DFT results

formula & symmetry & case & functional & remark & result & lab value \\
\hline
cubic TiPdGe & #216 & - & LDA & - & computed band gap 0.70 eV & - \\
monoclinic TaW$_{2}$S$_{6}$ & #8 & [010] axis strained uniaxially by +0.8% & r²SCAN+D3(BJ) & - & lattice constant a 12.26 Å; lattice constant b 3.255 Å; lattice constant c 9.612 Å; density 7.436 g/cm³; mean distance to the nearest neighbour 2.412 Å; shortest distance from Ta to its first shell of neighbours 2.440 Å & - \\
trigonal InGa$_{3}$NAs$_{3}$ & #156 & - & HSE06 & - & computed band gap 0.00 eV & - \\
triclinic C$_{4}$H$_{4}$AlI$_{3}$N$_{2}$ & #2 & - & rVV10 & - & lowest optical phonon at the zone centre (negative if imaginary) 21.13 cm⁻¹ & - \\
monoclinic Nb$_{2}$NiBi & #11 & biaxially strained by -0.5% in the (010) plane & r2SCAN & - & density of states within about 0.2 eV of the Fermi level 0.797 states/eV per atom; energy relative to the unstrained cell 0.247 meV/atom; mean in-plane stress, positive in tension -0.541 GPa & - \\
tetragonal FeCo$_{2}$PdNi$_{4}$ & #115 & - & r2SCAN & - & volume 11.4 Å³ per atom & - \\
Nb2O5 & Pbam & - & PBEsol & - & volume 17.2 Å³ per atom & Nb2O5 (C2/c): volume = 11.91 Å³/atom (diffraction) \\
Li4MnVAs3O12 & P1 & - & SOGGA & - & net moment 0.33 μB per atom & - \\
trigonal SrScPt$_{2}$Ga$_{2}$ & #164 & - & vdW-DF2 & - & energy of formation -0.98 eV per atom & - \\
RhCo3Ni2Ga6 & I4/mmm & +3% biaxial strain in the (110) plane & PBEsol & doubtful: the cells may be in different spin or electronic states, so their differences needn't come from the stated change & density of states within about 0.4 eV of the Fermi level 0.603 states/eV per atom & - \\
Ba2PtNiSb2 & P-6m2 & - & PBEsol & - & density 7.606 g/cm³; mean distance to the nearest neighbour 2.898 Å; lattice constant a 4.465 Å; lattice constant c 9.760 Å; mean distance from the Pt site to its 3 nearest neighbours 2.578 Å & - \\
orthorhombic LaMn$_{2}$SiN & #63 & - & r2SCAN & - & largest spin moment on one atom 3.470 μB & - \\
tetragonal TaRu & - & biaxially strained by -0.5% in the (100) plane & PBEsol & - & reflectance at 589 nm 50.08 %; refractive index at 589 nm 3.889; extinction coefficient at 589 nm 2.694; refractive index at 193 nm 1.272; extinction coefficient at 193 nm 2.926 & - \\
cubic Nb$_{6}$FePd & #200 & - & PBEsol & - & volume 16.3 Å³ per atom & - \\
TaNbO5 & Pm & at 2.5 GPa & BLYP & - & volume 14.3 Å³ per atom & - \\
tetragonal Li$_{2}$PbSnS$_{2}$Se$_{2}$ & #111 & ordering with P2 symmetry, 67% of pairs unlike & AM05 & doubtful: it includes the strain energy of another functional's geometry & energy of formation -0.73 eV per atom & - \\
tetragonal Ba$_{4}$Zr$_{3}$Se$_{10}$ & #139 & - & LDA & doubtful: it includes the strain energy of another functional's geometry & energy of formation -1.67 eV per atom & - \\
hexagonal MoP & #194 & biaxially strained by +1% in the (0001) plane & PBEsol & - & density of states within about 0.2 eV of the Fermi level 0.415 states/eV per atom; mean Fermi velocity 6.024 10⁵ m/s; energy relative to the unstrained cell 2.826 meV/atom; mean in-plane stress, positive in tension 3.388 GPa & - \\
trigonal BaGe$_{4}$O$_{9}$ & #150 & +1.6% (11$\bar{2}$0) biaxial strain, out-of-plane dimension fixed & HSE06 & - & computed band gap 5.02 eV & - \\
PbFe4As10O22 & P-1 & -1% biaxial strain in the (001) plane & HISS & not the ground state & computed band gap 3.23 eV & - \\
InSbSnTe$_{4}$ & - & 2D form & HSE06@PBE & doubtful & electron affinity 4.24 eV & - \\
monoclinic Fe$_{2}$Ir$_{4}$Ni$_{3}$ & #12 & - & PET-OMat-S (machine-learned potential) & not the ground state & lowest optical phonon at the zone centre (negative if imaginary) 89.91 cm⁻¹ & - \\
orthorhombic Mg$_{5}$S$_{3}$Se$_{2}$ & #71 & - & PBEsol & - & volume 18.5 Å³ per atom & - \\
hexagonal Ti$_{3}$Ru$_{2}$In$_{3}$ & #189 & - & r²SCAN-L & - & density of states within about 0.2 eV of the Fermi level 0.793 states/eV per atom & - \\